Calculated properties

| Crystal | Space group | Method | Theoretical band-gap energy [eV] | observed |
|---|---|---|---|---|
| Bi3O4Cl | C2/c | DFT-HSE06 | 3.5 | optical gap 2.79 eV (powder, indirect) |
| LiGeBO4 | I-4 | DFT-HSE06 | 6.8 | - |
| dithallium chromate (Tl2CrO4) | P-3m1 | DFT-PBE | 2.3 | - |
| CuPt-type In0.5Al0.5P | - | r2SCANh | 2.1 | In0.5Al0.5P (alloy, F-43m): smallest direct gap 2.69 eV (film, 5 K) |
| LiMg3(PO4)(P2O7) | Pnma | DFT-r2SCAN | 6.3 | - |
| Al2(BO3)F3 | R32 | DFT-HSE06 | 8.9 | - |
| WCoSi | P4122 | DFT-r2SCAN | 0.0 | - |
| Li2SiF6 | P21212 | DFT-HSE06 | 11.0 | - |
| CsRbCN2 | P-3m1 | DFT-HSE06 | 3.2 | - |
| CuZn2AlSe4 | I-4 | DD-r2SCANH with spin-orbit coupling | 2.5 | - |
| TlCr2V3S8 | Cm | DFT-r2SCAN | 0.2 | - |
| Ca2Fe5O10 | C2/m | r2SCAN+U+rVV10 | 0.9 | - |
| BaRe2C2 | I4/mmm | DFT-r2SCAN | 0.0 | - |
| RuPSe | P21/c | DFT-PBEsol | 1.2 | - |
| RbTlTa2O6 | Fm-3m | HSEsol | 1.6 | - |
| Ca2GeSiN4 | Pc | DFT-r2SCAN | 4.0 | - |